Simulation summary

According to SevenNet-l3i5 (machine-learned potential), MoSiC2 (P63mc) has a cell volume per atom of 11.5 A^3/atom.
At the SCAN level, zinc blende gallium nitride (F$\bar{4}$3m, No. 216) shows a cell volume per atom of 11.7 A^3/atom. In experiments on GaN (P63mc), the volume is 11.52 Å³/atom (diffraction).
At the PBEsol level, CaCd2Sb2 (P-3m1) shows a cell volume per atom of 27.9 A^3/atom. In the lab, CaCd2Sb2 (P-3m1) shows a volume of 28.44 Å³/atom (diffraction).
At the PBEsol level, RuIr (P$\bar{3}$m1, No. 164) shows a cell volume per atom of 13.7 A^3/atom.
According to PBE+D3, cinnabar mercury telluride has a cell volume per atom of 30.5 A^3/atom. Experimentally, HgTe (F-43m) has a volume of 33.70 Å³/atom (diffraction).
At the SevenNet-l3i5+D3(BJ) (machine-learned potential) level, InGaSSe (Pm, No. 6) (-0.75% strain applied along the [100] axis) shows a cell volume per atom of 25.6 A^3/atom.
According to LAK, beta-lithium aluminum hydride (+2% strain applied along the [001] axis) has a cell volume per atom of 9.5 A^3/atom. Experiment gives unstrained LiAlH4 (P21/c) a volume of 11.47 Å³/atom (diffraction).
At the GFN1-xTB (tight binding) level, Ga$_{4}$As$_{3}$P (P$\bar{4}$3m, No. 215) shows a cell volume per atom of 23.6 A^3/atom.
According to PBEsol, α-VSO$_{5}$ ((100)-layered antiferromagnetic order) has a cell volume per atom of 11.3 A^3/atom. As measured, VSO5 (P4/n) has a volume of 11.48 Å³/atom (diffraction).
According to SevenNet-l3i5 (machine-learned potential), SrAl$_{2}$HfO$_{6}$ (P4/mmm, No. 123) has a cell volume per atom of 10.2 A^3/atom.
According to PBE, tin dioxide (I4/m, No. 87) (-0.8% strain applied along the [001] axis) has a cell volume per atom of 15.7 A^3/atom. When unstrained SnO2 (P42/mnm) is measured, the volume is 11.92 Å³/atom (diffraction).
According to AM05, SnBi$_{2}$S$_{2}$Te$_{2}$ (I$\bar{4}$m2, No. 119) has a cell volume per atom of 29.3 A^3/atom.